According to GGA-PBEsol, SnGe2O6 (space group #15) (ε_biax = -0.5% in the (001) plane) has a calculated direct band gap of 2.381 eV.

According to PET-OMAD-S+D3(BJ) (machine-learned potential), MgCdZnTe3 (space group #156) has a lowest zone-center optical phonon frequency (negative if imaginary) of 17.54 cm^-1.

At the PET-OMat-S+D3(BJ) (machine-learned potential) level, TlGaS2 (space group #187) shows a lowest zone-center optical phonon frequency (negative if imaginary) of 20.15 cm^-1.

At the r²SCAN+rVV10 level, In5P2As3 (space group #160) (remark: doubtful: it includes the strain energy of another functional's geometry) shows a heat of formation of -0.34 eV atom⁻¹.

At the SevenNet-0 (machine-learned potential) level, CrSi2-type WAl2 (space group P6222) (remark: doubtful: the cell is unstable against strain in DFT) shows a C44 of 11.03 GPa, a ν_VRH of 0.418, an isotropic aggregate VP of 4.679 km/s, a vt (polycrystal) of 1.759 km/s and a θD from elastic constants of 238.4 K.

At the PET-OMAD-S (machine-learned potential) level, InGaAsP (space group Pmm2) shows an atomic volume of 24.0 Å^3/atom.

According to PET-OMat-S (machine-learned potential), CuGaSn (space group #107) has a heat of formation of 0.08 eV atom⁻¹.

At the GGA-PBEsol level, Ag2PdSiO4 (space group #119) shows an atomic volume of 11.7 Å^3/atom.

According to GGA-PBE, InGaTe2 (space group #23) (ε_biax = -1.5% in the (001) plane) has a maximum first-shell bond length around tellurium of 2.842 Å and a strain perpendicular to the (001) plane of 1.405 %.

According to PET-OMat-S (machine-learned potential), Bi-IV (space group #64) has an atomic volume of 32.4 Å^3/atom. When Bi (R-3m) is measured, the volume is 35.38 Å³/atom (diffraction).

At the PBE+D3(BJ) level, TaWSe4 (space group #12) (+2% axial strain in the [001] direction) (remark: doubtful) shows a N(E) within ~0.4 eV of EF of 0.453 states/eV per atom.

According to WC, NbP (space group #225) has a heat of formation of -0.69 eV atom⁻¹.

At the GGA-PBEsol level, MgZn3O4 (space group #25) (under 10 GPa) shows a maximum first-shell bond length around magnesium of 1.926 Å and a volume change of -6.094 %.

At the GGA-PBEsol level, Ba2ZrTiO6 (space group P4/mmm) shows an atomic volume of 13.7 Å^3/atom.

According to PBE+U, Cs4Cu3NiF12 (space group #229) has a net magnetic moment μ of 0.05 Bohr magnetons per atom.

At the GGA-PBE level, NbTaCSi (space group #160) (keeping the ZrTaCSi lattice) shows an average nearest-neighbor distance of 2.365 Å and a ⟨d⟩ from the Nb site to its 3 NNs of 2.214 Å.